Simulation summary

formula	space group	case	observed	method	remark	result
In2SbBi	-	Sn dopant on a Bi site (site 2 of 3) in a sheet, 1 in 6	-	LDA	doubtful: it includes the strain energy of another functional's geometry	ΔE_sub 0.33 eV
AlN	F-43m	-	AlN (P63mc): volume 10.43 Å³/atom (diffraction)	SevenNet-l3i5 (machine-learned potential)	-	V/N 10.7 Å³ per atom
In3Ga2Al3P8	No. 8	-	-	PET-OMat-S (machine-learned potential)	-	V/N 22.8 Å³ per atom
LiMnAs	No. 129	neutral Li on the Mn site, 24-atom cell	-	PBEsol	-	mean outward NN displacement Δr around the defect 0.056 Å; maximum host-atom displacement Δr_max 0.061 Å
BeSe	No. 186	As dopant on a Se site, under -3% of biaxial strain in the (0001) plane, 1 in 18	-	PBEsol	-	unit-cell parameter a 3.511 Å; c lattice constant 6.059 Å; average bond length at the dopant site (4 nearest neighbors) 2.184 Å; atomic volume change ΔΩ/Ω0 0.379 %
YAlO3	No. 167	(11-20)-oriented surface, 7.9 Å film	-	PBEsol	-	average nearest-neighbor distance 1.926 Å; geometric slab thickness excluding atomic radii 7.127 Å; min. internuclear distance 1.819 Å
GaAl4P4As	No. 8	(010)-oriented surface, 5.9 Å film	-	LDA	doubtful: it includes the strain energy of another functional's geometry	E_surf 1.08 J/m^2
BN	No. 36	neutral B vacancy, under +1% of biaxial strain in the (11-20) plane, 32-atom cell, N-rich	-	PET-OMat-S (machine-learned potential)	-	E_form 5.61 eV
KLaTi2O6	No. 123	neutral La vacancy, 40-atom cell	-	LDA	-	mean outward NN displacement Δr around the defect 0.106 Å; maximum host-atom displacement Δr_max 0.129 Å
TiSnS4	P2/m	Nb substituting for Sn, 1 in 4	-	r2SCAN+rVV10	doubtful: it includes the strain energy of another functional's geometry	ΔE_sub -2.24 eV
ZrTaMoWSi8	No. 3	-	-	PET-OMAD-S (machine-learned potential)	-	incompressibility 174 GPa
LuCu5	F-43m	-	-	PBEsol	-	DOS near EF (about ±0.4 eV) 0.479 states/eV per atom
CdHgZnTe3	No. 1	As dopant on a Te site (site 1 of 6), 1 in 18	-	r2SCAN	doubtful: it includes the strain energy of another functional's geometry	ΔE_sub 1.21 eV
HfTiS2Se2	No. 10	freestanding sheet, 1 layer	-	r2SCAN+D3(BJ)	-	ionization potential (IP) 5.86 eV
Lu2Pd2In	No. 127	(100)-oriented surface, 7.5 Å film	-	PBEsol	-	work function Φ 3.46 eV
GeSi7	No. 146	Sb dopant on a Ge site, 1 in 4	-	PBEsol	doubtful	DOS near EF (about ±0.4 eV) 0.193 states/eV per atom